Task: estimate the PBEsol result for Cu2HgSiSTe3 in Cm.
Answer: ΔE_f -0.15 eV per atom

Task: estimate the r²SCAN+D3(BJ) result for C₂HCl₅ in Pnma, #62 (pressure: 1 GPa).
Answer: electron effective mass 1.95 m₀

Q: What does HISS give for Nb₈Pd in Fmmm, #69?
A: The volume per atom is 17.4 Å³ per atom.

Q: What does HSE06 give for MgV₅O₁₂ in C2, #5 (uniaxial [100] strain of +2%)?
A: The net spin moment is 0.17 μ_B/atom.

Task: estimate the LDA result for AgCuF3 in Pm-3m.
Answer: volume per atom 11.5 Å³ per atom

Task: estimate the r2SCAN result for Hf2MnRh in P4/mmm.
Answer: volume per atom 16.2 Å³ per atom

Task: estimate the HSE12s+SOC result for Ni₅CdP in P4/mmm, #123 (same cell size and shape as Ni₅InP).
Answer: calculated band gap 0.00 eV

Task: estimate the PET-OMat-S (machine-learned potential) result for Ca2FeN2 in C2/m (remark: not the ground state).
Answer: ΔE_f -0.78 eV per atom

Task: estimate the HSE03 result for θ-TaN in P-6m2 (-1.2% biaxial strain in the (10-10) plane).
Answer: volume per atom 10.5 Å³ per atom
Experimentally, unstrained TaN (P-6m2) has a volume of 10.78 Å³/atom (diffraction).

Task: estimate the r2SCAN result for TaNi₅ in P4/mmm, #123.
Answer: volume per atom 11.9 Å³ per atom

Q: What does PBEsol give for Y₃Ta₂N₅O₂ in I4/mmm, #139 (pressure: 5 GPa) (remark: doubtful: the gap is so narrow that the bands may be inverted)?
A: The electron effective mass is 0.10 m₀.

Task: estimate the r2SCAN result for Zr₄AlIn in Pm, #6.
Answer: density of states within about 0.4 eV of the Fermi energy 0.886 states/eV per atom

Task: estimate the r2SCAN result for TiSi2O6 in C2 (+3.6% shear strain between [001] and [010]) (remark: doubtful).
Answer: harmonic mean of the directional hole effective masses 2.449 m₀

Task: estimate the TM result for Zr₄Hf₅Ti₃V₄ in I4mm, #107 (remark: doubtful: it includes the strain energy of another functional's geometry).
Answer: ΔE_f 0.13 eV per atom

Task: estimate the revM11 result for Te2Se in P63mc.
Answer: calculated band gap 4.32 eV

Q: What does MS1 give for Sc₄AsS₄ in I4/m, #87?
A: The calculated band gap is 0.00 eV.